{"compound": "Co", "space_group": "Fm-3m", "method": "LDA", "magnetic moment [μB/atom]": 1.59, "experiment": "saturation moment per atom = 1.7 μB (fcc, bulk phase value)"}
{"compound": "Fe₅O₈ (iron oxide)", "space_group": "C2/m", "system": "(110) face, 14.3 Å thick film", "method": "r2SCAN", "magnetic moment [μB/atom]": 1.49}
{"compound": "intermetallic Mn₂CoAl", "space_group": "P4mm", "method": "BEEF-vdW", "magnetic moment [μB/atom]": 1.73, "experiment": "Mn2CoAl (F-43m): saturation moment per atom = 0.4825 μB (polycrystal, spontaneous magnetisation from isotherms at 2 K up to 10 T)"}
{"compound": "Eu2O2S", "space_group": "P-3m1", "system": "(10-11) surface, 5.9 Å film", "method": "HSE06", "magnetic moment [μB/atom]": 2.40}
{"compound": "Mn₂Zr₂CGe₂ (100) surface", "space_group": "I4/mmm", "system": "7.6 Å thick film", "method": "PBEsol", "magnetic moment [μB/atom]": 0.40}
{"compound": "TbScGe (terbium scandium germanide)", "space_group": "I4/mmm", "method": "PBEsol", "magnetic moment [μB/atom]": 2.12}
{"compound": "intermetallic HfFePtAl (110) surface", "space_group": "F4̄3m", "system": "10.9 Å thick film", "method": "HSE06", "magnetic moment [μB/atom]": 0.56}
{"compound": "Mg₂Cu₂HfSiO₈", "space_group": "C2/m", "method": "SOGGA", "magnetic moment [μB/atom]": 0.14}
{"compound": "CaFeSn3", "space_group": "I4mm", "method": "r2SCAN", "magnetic moment [μB/atom]": 0.32}
{"compound": "UBi2", "space_group": "P4/nmm", "method": "LDA", "remark": "not the ground state", "magnetic moment [μB/atom]": 0.65}
{"compound": "intermetallic CrAl (110) surface", "space_group": "Imma", "system": "8.6 Å thick film", "method": "PBEsol", "remark": "doubtful", "magnetic moment [μB/atom]": 0.27}
{"compound": "intermetallic Sc₆RuCo (100) surface", "space_group": "I4/mmm", "system": "11.1 Å thick film", "method": "PBEsol", "magnetic moment [μB/atom]": 0.16}
{"compound": "Cd₄MnS₄Se (100) surface", "space_group": "I4̄", "system": "18.3 Å thick film", "method": "HISS", "magnetic moment [μB/atom]": 0.50}
{"compound": "intermetallic Co₃Al (110) surface", "space_group": "Fm3̄m", "system": "5.9 Å thick film", "method": "PBEsol", "magnetic moment [μB/atom]": 1.02}
{"compound": "MoCo3Ge4", "space_group": "R3", "method": "WC", "magnetic moment [μB/atom]": 0.12}
{"compound": "intermetallic MnFe₃Ni₂ (110) surface", "space_group": "P4mm", "system": "6.0 Å thick film", "method": "HSE06", "magnetic moment [μB/atom]": 2.50}
{"compound": "ZrTiCu", "system": "(110) film, about 9 Å thick, with Ag for the outermost Cu", "method": "HISS", "magnetic moment [μB/atom]": 0.40}
{"compound": "LiMnF₄ (lithium manganese fluoride)", "space_group": "P2₁/c", "system": "(001) face, 13.1 Å thick film", "method": "HISS", "magnetic moment [μB/atom]": 0.67}
{"compound": "intermetallic PtNi₃ (101̄0) surface", "space_group": "R3̄m", "system": "4.5 Å thick film", "method": "r2SCAN", "magnetic moment [μB/atom]": 0.76}
{"compound": "YFe4As2", "space_group": "P42/mnm", "system": "(100) surface, 3.6 Å film", "method": "r2SCAN", "magnetic moment [μB/atom]": 1.57}
{"compound": "La₃Co₃Sb (lanthanum cobalt antimonide)", "space_group": "P6₃/m", "method": "HSE06", "magnetic moment [μB/atom]": 0.47}
{"compound": "intermetallic Fe₃Pt₆Mn₂Ni", "space_group": "C2/m", "method": "r2SCAN", "remark": "not the ground state", "magnetic moment [μB/atom]": 1.81}
{"compound": "VGeSb", "system": "(100) slab, slab thickness of about 7 Å, surface indexed in the ordered cell", "method": "PBEsol", "magnetic moment [μB/atom]": 0.31}
{"compound": "ErPdBi", "space_group": "F-43m", "method": "HSE12s", "magnetic moment [μB/atom]": 1.01}
{"compound": "1T-VSe₂", "space_group": "P3̄m1", "method": "BEEF-vdW", "remark": "doubtful: it relaxed to a cell whose proportions differ from the given one's by over 8%", "magnetic moment [μB/atom]": 0.26}
{"compound": "GdRuO₄ (gadolinium ruthenium oxide)", "space_group": "P2₁/c", "system": "(001) face, 3.6 Å thick film", "method": "PBEsol+SOC", "remark": "not the ground state", "magnetic moment [μB/atom]": 1.32}
{"compound": "intermetallic Ni₅Al", "space_group": "Pmmn", "method": "HSEsol", "magnetic moment [μB/atom]": 0.50}
{"compound": "intermetallic Fe₃Ni₅ (112̄0) surface", "space_group": "R3m", "system": "3.7 Å thick film", "method": "r2SCAN", "magnetic moment [μB/atom]": 1.65}
{"compound": "intermetallic Fe₄Ir", "system": "(110) slab, film thickness ~9 Å, {310}-oriented with respect to the parent cubic axes, Mn in place of the outermost Fe", "method": "r2SCAN", "magnetic moment [μB/atom]": 2.70}
{"compound": "L12 FePd₃", "space_group": "Pm3̄m", "method": "PBEsol+SOC", "magnetic moment [μB/atom]": 1.07, "experiment": "saturation moment per atom = 1.09 μB (experimental moment per formula unit)"}
{"compound": "RuInI6", "space_group": "C2", "method": "r2SCAN+D3(BJ)", "magnetic moment [μB/atom]": 0.12}
{"compound": "VTe2", "space_group": "R3m", "system": "sheet, 2 layers", "method": "rev-vdW-DF2", "magnetic moment [μB/atom]": 0.30}